r²SCAN+U gives Cr2LiO4 in Fd-3m a mean atomic volume of 9.9 Å³ per atom. r²SCAN+rVV10 gives CaEuI4 in P2/m a VBM offset between the two spin channels of 2.57 eV and a width of the fully spin-polarized energy window above the CBM of 0.30 eV. r²SCAN predicts that MgO6SnTe in P321 has a mean atomic volume of 11.5 Å³ per atom. r²SCAN gives LaPd5Sb in R-3 a G-modulus of 32.2 GPa, a Young's modulus of elasticity of 89.3 GPa, a Poisson's ratio ν of 0.39, a crystal density of 10.1 g/cc, an inverse volume compressibility of 132 GPa and a universal elastic anisotropy (A_U) of 1.3. When C6H7N3 (P21/c) is measured, the volume is 9.64 Å³/atom (173 K, diffraction). r²SCAN+rVV10 predicts that C6H7N3 in P21/c has a mean atomic volume of 9.6 Å³ per atom. r²SCAN gives Ag5MgSn in C2/c a closest Mg–Ag contact distance of 2.75 Å, a closest Ag–Sn contact distance of 2.77 Å and an Ag–Ag nearest-neighbor distance of 2.82 Å. r²SCAN predicts that MgZrNiIr in F-43m has a Zr 4d PDOS at E_F (states/eV/Zr atom) of 0.59, a Ni 3d PDOS at E_F (states/eV/Ni atom) of 0.71 and an Ir 5d PDOS at E_F (states/eV/Ir atom) of 0.38. HSE predicts that BrCl3Sn2 in C2/m has a calculated electronic band gap of 3.27 eV. r²SCAN+U predicts that Fe2O12P3Sn in R-3c has an effective mass of electrons in the (001) plane of 3.2 m_e and an electron effective mass m_e* along the c direction of 2.0 m_e. HSE gives F8Na2PbRh in P2/m a maximum magnitude of the atomic-sphere moment μ(Rh) of 0.61 μ_B. r²SCAN predicts that NiCuSb2 in P-3m1 has a plasma energy of 6.23 eV, an RMS Fermi velocity of 8.83 ×10⁵ m/s, a ρλ of 11.7 ×10⁻¹⁶ Ω m², a lowest Drude plasma frequency of 5.15 eV, an ω_p,max of 6.70 eV and a resistivity scaling figure of merit ρλ for the best axis of 10.4 ×10⁻¹⁶ Ω m². HSE predicts that C12H10Cl2N2S2 in P21/c has a calculated smallest valence-to-conduction band separation at the same k-point of 3.82 eV and a calculated band gap including spin-orbit coupling of 3.57 eV. r²SCAN predicts that NSc2Si2Y2 in I4/mmm has an Y 4d orbital occupancy per atom of 1.9, an Y 4d-band center vs. E_F (occupied states) of -2.47 eV, a Sc 3d orbital occupancy per atom of 1.7, a Sc 3d-band center vs. E_F (occupied states) of -3.02 eV, a Si 3p orbital occupancy per atom of 3.4 and a Si 3p-band center vs. E_F (occupied states) of -2.34 eV. r²SCAN+rVV10 predicts that As5SbY7 in Cmcm has an EFG V_zz (Sb) of -10.3 ×10²¹ V/m², a Sb quadrupolar asymmetry parameter η_Q of 0.96, a modulus of the antimony nuclear quadrupole coupling e²Qq/h of 135 MHz and a highest nuclear quadrupole resonance frequency of antimony of 36.0 MHz. r²SCAN gives YbBe2H6 in P-1 an absorption cross section per particle volume (C_abs/V) for a small sphere immersed in water, 400 to 700 nm of 6.4 μm²/μm³ and an absorption cross section per particle volume (C_abs/V) for a small sphere immersed in water, 700 to 1350 nm of 6.2 μm²/μm³. r²SCAN predicts that FeIr3Rh in P-1 has a Fermi-level density of states g(E_F) in the presence of SOC of 0.89 per eV per atom and a cohesive energy E_c including the spin-orbit interaction of 5.85 eV per atom.